Calculated properties

When antimony trisulfide (C2/m, #12) is calculated with PBE+D3(BJ), the ΔHf is -0.3 eV/atom. In experiments on Sb2S3 (amorphous, orange), the formation enthalpy is -36 kcal/mol (298 K).

We ran DFT-r2SCAN on the (112̄0) Mg₂ZnO₃ surface (P3̄m1, #164) (6.0 Å slab) and found that its calculated band gap is 1.9 eV.

We ran DFT-PBEsol on an O atom occupying a N lattice site (O_{N}) in willemite-II silicon nitride (1-in-16 replacement) and found that its lattice parameter along the a axis is 6.473 Å, its doped-site bond distance d_avg, averaged over the 3 nearest neighbours is 1.820 Å and its change in average atomic volume is 0.738 %.

We ran DFT-PBE on an O atom occupying a N lattice site (O_{N}) (next to 3 Hf and 3 Zr) in HfZr₃N₄ (P6̄m2, #187) (1-in-16 replacement) and found that its mean density of states in a window of roughly ±0.4 eV centred on EF is 0.280 states/eV per atom.

We ran PBE+D3(BJ) on a neutral Hf-on-Zr antisite in HfZrS2Te2 (P3m1) (24-atom cell, from the pure elements) and found that its E_f is 0.1 eV.

We ran DFT (LDA) on the (101̄0) zirconium nitride surface (P6₃/mmc, #194) (5.5 Å slab) and found that its workfunction is 3.7 eV. Experimentally, ZrN (Fm-3m) has a work function of 3.9 eV.

We ran DFT (LDA) on the (001) surface of Fe (Fm-3m) (18.7 Å film) (remark: doubtful) and found that its workfunction is 5.3 eV. In the lab, Fe (Im-3m) shows a work function of 4.4 eV ((001) face, approximate value).

We ran DFT-PBEsol on AlGa₃N₄ (P3m1, #156) and found that its reciprocal of the direction-averaged inverse hole effective mass is 0.537 m_0.

We ran DFT-r2SCAN on a Ga atom occupying a Ge lattice site (Ga_{Ge}) in Ta₂W₃Ge₂Si₈ (Fmm2, #42) (doped with 16.7% gallium) and found that its lattice parameter along the a axis is 4.606 Å, its b is 23.01 Å, its length of lattice vector c is 8.012 Å, its doped-site bond distance d_avg, averaged over the 10 nearest neighbours is 2.672 Å and its change in average atomic volume is 0.039 %.

When a Bi atom occupying a Sn lattice site (Bi_{Sn}) (next to 3 Si and 1 Sn) in Sn₂Ge₃Si₃ (P1, #1) (1-in-8 replacement) is calculated with DFT-PBE (remark: doubtful), the substitution energy E_sub is 0.9 eV.

We ran DFT-PBE on the (112̄0) germanium monosulfide surface (R3m, #160) (7.5 Å slab) and found that its surface energy is 0.2 J m-2.

When a neutral Ga monovacancy (V_{Ga}) in lithium gallium telluride (P4̄m2, #115) (32-atom host supercell) is calculated with DFT-PBEsol, the average outward breathing displacement of the defect's nearest neighbours is -0.382 Å and the maximum host-atom displacement is 0.416 Å.

When PbSiAs₂ (R3m, #160) ((0001) biaxial strain ε∥ = -1.5%, ordered-cell indexing) is calculated with DFT (LDA), the calculated E_gap (HOMO-LUMO) is 0.000 eV.

We ran MACE-MPA-0 (machine-learned potential) on ZrScAg₆ (P6̄m2, #187) and found that its K0 is 85 GPa.

We ran DFT-PBE on a Bi atom occupying a Hf lattice site (Bi_{Hf}) in Ti₃HfCN₃ (R3m, #160) (1-in-4 replacement) and found that its mean density of states in a window of roughly ±0.4 eV centred on EF is 0.359 states/eV per atom.

We ran PW91 on the (100) Li₂FeNiO₄ surface (I4̄m2, #119) (3.9 Å slab) and found that its mean density of states in a window of roughly ±0.2 eV centred on EF is 0.512 states/eV per atom, its spin polarisation in the vicinity of the Fermi level is -23.89 % and its largest single-site spin moment (m_max) is 3.222 μ_B.

We ran PET-MAD-S 1.6 (machine-learned potential) on the (110) Sc₃In₂N₅ surface (I4/mmm, #139) (9.2 Å slab) and found that its surface energy is 1.2 J m-2.

When a Ga atom occupying a Pb lattice site (Ga_{Pb}) (next to 4 Se and 2 Te) in Pb₅SeTe₄ (Fmmm, #69) (1-in-15 replacement) is calculated with PET-OMat-S (machine-learned potential) (remark: doubtful), the substitution energy E_sub is 0.8 eV.

When the (010) SnSiO₄ surface (Cmmm, #65) (13.0 Å slab) is calculated with DFT-PBEsol, the electron affinity is 5.9 eV.

When γ′-trinickel aluminide is calculated with optB88-vdW, the mean density of states in a window of roughly ±0.2 eV centred on EF is 0.909 states/eV per atom, the average band velocity magnitude at EF is 2.378 10⁵ m/s, the spin polarisation in the vicinity of the Fermi level is -37.37 % and the largest single-site spin moment (m_max) is 0.226 μ_B. When it is measured, the ordered moment is 0.075 μB (cubic Cu3Au type (L1_2), for Ni, magnetisation).

When ScSbSe₂Te (R3m, #160) is calculated with PBE+D3(BJ), the average volume per atom is 26 Å^3/atom.

We ran PBE+D3(BJ) on a two-dimensional structure of CaBiS₂F (P4/nmm, #129) (thickness 1 layer) and found that its electron effective mass m* is 0.11 m_0.

We ran r2SCAN+rVV10 on the (010) Fe₃Co₂Ni surface (Cmmm, #65) (5.8 Å slab) and found that its mean density of states in a window of roughly ±0.2 eV centred on EF is 0.800 states/eV per atom, its spin polarisation in the vicinity of the Fermi level is -71.22 % and its largest single-site spin moment (m_max) is 3.141 μ_B.

When AuCu2Al (Pmmm) is calculated with vdW-DF2 (remark: doubtful: it relaxed to a cell whose proportions differ from the given one's by over 8%), the K0 is 99 GPa.

When a neutral Si monovacancy (V_{Si}) (site 1 of 2) in GeSi₂N₄ (P2₁/m, #11) (28-atom simulation cell, with respect to the elemental phases) is calculated with DFT-PBE, the E_f is 11.2 eV.

When the (001) B1 niobium carbide surface (17.9 Å slab) is calculated with DFT-PBE, the mean density of states in a window of roughly ±0.2 eV centred on EF is 0.392 states/eV per atom.

When the (010) TiMoGe₂ surface (P6̄m2, #187) (4.5 Å slab) is calculated with DFT-PBE, the surface energy is 1.6 J m-2.

When an As atom occupying a Ge lattice site (As_{Ge}) (8-fold site) in Co₃Ge₂ (P6̄m2, #187) (1-in-12 replacement) is calculated with DFT-PBE, the mean density of states in a window of roughly ±0.4 eV centred on EF is 1.036 states/eV per atom, the spin polarisation in the vicinity of the Fermi level is -43.06 %, the M_tot per cell is 13.35 μ_B and the largest single-site spin moment (m_max) is 0.962 μ_B.

We ran DFT-PBEsol on W₂Mo (Fmmm, #69) and found that its mean density of states in a window of roughly ±0.2 eV centred on EF is 0.514 states/eV per atom and its average band velocity magnitude at EF is 7.447 10⁵ m/s.

When SnBiSbTe₄ (C2/m, #12) is calculated with DFT (LDA), the calculated largest gap near EF is 0.289 eV and the calculated E_gap (HOMO-LUMO) is 0.289 eV.

We ran SevenNet-l3i5 (machine-learned potential) on the (112̄0) Mg₂CdZnO₄ surface (P3m1, #156) (4.9 Å slab) and found that its surface energy is 1.0 J m-2.

We ran DFT-PBE on a neutral F monovacancy (V_{F}) (site 6 of 8) in Ba₃CdF₈ (Pm, #6) (24-atom host supercell) (remark: doubtful) and found that its M_tot per cell is 0.259 μ_B and its largest single-site spin moment (m_max) is 0.106 μ_B.